Simulation summary

As measured, Li2S (Fm-3m) has a volume of 15.62 Å³/atom (diffraction). With PBEsol, we obtain for antifluorite Li$_2$S a V/N of 15.1 Å3/atom.
Calculations on a neutral Ti monovacancy in LaTi$_2$Zn$_9$ (space group C2/m, No. 12) (simulation box of 36 atoms) with HSE06 yield a density of electronic states g(E) within roughly 0.4 eV on either side of the Fermi level of 0.323 states/eV per atom, a near-E$_F$ spin polarization of -8.23 %, a cell spin magnetic moment of 7.304 μ_B and a highest spin magnetic moment among all atomic sites of 1.191 μ_B.
Calculations on a Fe substitutional on Ta in Hf$_2$TaS$_4$Se$_2$ (space group P3m1, No. 156) (1 of 4 replaced) with HSE06 (remark: doubtful: it includes the strain energy of another functional's geometry) yield an energy of substitution of 2.23 eV.
With optB88-vdW, we obtain for an O substitutional on N (next to 3 Mg and 3 Mo) in ordered Mg$_{0.5}$Zn$_{0.5}$MoN$_2$ (space group P$\bar{3}$m1, No. 164) (1 of 16 replaced) a computed maximum gap around the Fermi energy of 0.564 eV and a computed ε(lowest unoccupied) − ε(highest occupied) of 0.000 eV.
With HSE06, we obtain for Sn substituting for Zr (site 3 of 3) in HfZr5N5 (space group P-1) (1 in 15) a density of electronic states g(E) within roughly 0.4 eV on either side of the Fermi level of 0.302 states/eV per atom.
Calculations on a Hf substitutional on Sc (5-fold site) in Sc$_2$Zn$_2$O$_5$ (space group R3m, No. 160) (1 of 8 replaced) with r²SCAN yield an a of 3.355 angstrom, a c of 34.10 angstrom, an average distance from the impurity site to the 5 nearest atoms of 2.006 angstrom and a relative variation of the volume per atom of 0.930 %.
With OFR2, we obtain for a Ga substitutional on Au in L12 AuCu$_3$ (space group Pm$\bar{3}$m, No. 221) (1 of 8 replaced) a density of electronic states g(E) within roughly 0.4 eV on either side of the Fermi level of 0.308 states/eV per atom.
With TPSSh, we obtain for ordered GaSb$_{0.5}$As$_{0.5}$ (space group Cmmm, No. 65) (remark: doubtful: it includes the strain energy of another functional's geometry) an energy of mixing ΔE$_{mix}$ (reference states: GaAs and GaSb, both in space group P42/mnm) of 18.76 meV/atom.
Calculations on Ti$_3$CrN$_4$ (space group R$\bar{3}$m, No. 166) with PBEsol yield an a of 2.973 angstrom, a c of 28.41 angstrom, a volumetric mass density of 5.766 g/cm³, an average nearest-neighbor distance of 2.078 angstrom and a closest atom–atom distance of 2.044 angstrom.
With HISS, we obtain for an Ag substitutional on Ni (5-fold site) in Sr$_2$CuNi$_3$Sb$_4$ (space group C222, No. 21) (1 of 9 replaced) a density of electronic states g(E) within roughly 0.4 eV on either side of the Fermi level of 0.329 states/eV per atom.
Calculations on the (110) Ce$_2$Si$_7$ surface (space group Cmmm, No. 65) (film 22.8 angstroms in thickness) with r²SCAN yield an average nearest-neighbor distance of 2.613 angstrom, a slab thickness d between the centres of the outermost atoms of 22.23 angstrom and a closest atom–atom distance of 2.395 angstrom.
Calculations on the (100) PbFCl-type BaFI surface (film 13.8 angstroms in thickness) with HSE06@PBE yield an electron affinity of 1.23 eV.
Calculations on SrPd$_2$Ga (space group P6$_3$/mmc, No. 194) with SevenNet-l3i5 (machine-learned potential) yield a lowest zone-center optical phonon frequency (negative if imaginary) of 36.68 cm^-1.
With PBEsol, we obtain for BaSn$_2$O$_3$ (space group C2/c, No. 15) a computed energy band gap of 1.14 eV.
Calculations on the (11-20) surface of YMnC2 (space group P63/mmc) (6.7 Å film) with PET-OMat-S (machine-learned potential) yield a surface energy of 1.64 J/m^2.
Calculations on Pd$_2$TeSe$_6$ (space group P$\bar{3}$1m, No. 162) with PBEsol yield an a of 6.702 angstrom, a c of 4.812 angstrom, a volumetric mass density of 7.223 g/cm³, an average nearest-neighbor distance of 2.582 angstrom and a closest atom–atom distance of 2.555 angstrom.
Calculations on the (10$\bar{1}$0) Sc$_3$Ru$_2$Ir surface (space group P$\bar{3}$m1, No. 164) (film 7.8 angstroms in thickness) with HSE06 (remark: doubtful: it includes the strain energy of another functional's geometry) yield a surface energy of 2.35 J/m^2.
Calculations on HfTi$_2$SiO$_8$ (space group Cmm2, No. 35) with LDA yield an electron effective mass m* of 1.29 m_e.
With r²SCAN, we obtain for Ca$_4$Fe$_4$P$_4$CN$_3$ (space group I4mm, No. 107) an E$_f$ of -0.82 eV/atom.
Calculations on Pb4S2SeTe (space group R-3m) with HSE06 yield a computed maximum gap around the Fermi energy of 0.942 eV and a computed ε(lowest unoccupied) − ε(highest occupied) of 0.942 eV.
Calculations on Cu$_5$P$_2$ (space group Ibam, No. 72) with r²SCAN yield a V/N of 12.4 Å3/atom.
Calculations on a neutral Si vacancy (site 6 of 10) in SnSi5 (space group P1) (36-atom cell, Sn-rich) with HSE06 (remark: doubtful: it includes the strain energy of another functional's geometry) yield a defect formation energy of 2.46 eV.
Calculations on SrAgCu2Sb2 (space group P-3m1) with r²SCAN yield a V/N of 22.2 Å3/atom.
With HSE06, we obtain for a neutral As-on-In antisite in InGa2As3 (space group Pmm2) (24-atom cell) a computed maximum gap around the Fermi energy of 0.243 eV, a computed ε(lowest unoccupied) − ε(highest occupied) of 0.243 eV, a cell spin magnetic moment of 0.000 μ_B and a highest spin magnetic moment among all atomic sites of 0.000 μ_B.
With HSE06, we obtain for a Pb substitutional on Ga (next to 3 As and 1 P) in ordered GaP$_{0.125}$As$_{0.875}$ (space group I$\bar{4}$2m, No. 121) (1 of 16 replaced) a computed maximum gap around the Fermi energy of 0.659 eV and a computed ε(lowest unoccupied) − ε(highest occupied) of 0.000 eV.
With PBEsol, we obtain for the (100) SrAu$_2$Zn$_2$ surface (space group I4/mmm, No. 139) (film 8.4 angstroms in thickness) a computed energy band gap of 0.00 eV.
Calculations on the (010) Ti$_3$AuAl$_2$ surface (space group Cmmm, No. 65) (film 11.7 angstroms in thickness) with BLYP (remark: doubtful: it includes the strain energy of another functional's geometry) yield a surface energy of 1.30 J/m^2.
With r²SCAN, we obtain for the (001) Pd$_3$AuSn surface (space group C2/c, No. 15) (film 9.2 angstroms in thickness) a surface energy of 1.10 J/m^2.
Calculations on ordered SrZn$_2$Ge$_{0.5}$Si$_{1.5}$ (space group P$\bar{4}$m2, No. 115) with r²SCAN yield a V/N of 19.4 Å3/atom.
With r2SCAN+SOC, we obtain for a neutral Ir antisite on the W site (site 3 of 5) in W$_5$MoIr$_5$Cu (space group Pm, No. 6) (simulation box of 24 atoms) a density of electronic states g(E) within roughly 0.4 eV on either side of the Fermi level of 0.589 states/eV per atom.
With r²SCAN, we obtain for a Sb substitutional on S in ScInS$_2$ (space group P6$_3$/mmc, No. 194) (1 of 16 replaced) (remark: doubtful: the cells may differ in a second way, such as a distortion that only some of them made, so their differences needn't come from the stated change) an a of 3.742 angstrom, a c of 15.48 angstrom, an average distance from the impurity site to the 3 nearest atoms of 3.060 angstrom and a relative variation of the volume per atom of 4.139 %.
Calculations on ordered Ti$_2$CS$_{0.5}$Se$_{0.5}$ (space group P$\bar{6}$m2, No. 187) with PBEsol yield a density of electronic states g(E) within roughly 0.2 eV on either side of the Fermi level of 0.266 states/eV per atom, an isotropic shear modulus μ (Hill approximation) of 138.4 GPa, a Young's modulus E in the Hill approximation of 332.8 GPa, an elastic stiffness c11 of 343.3 GPa, an elastic stiffness c12 of 96.98 GPa and an elastic stiffness c13 of 109.2 GPa.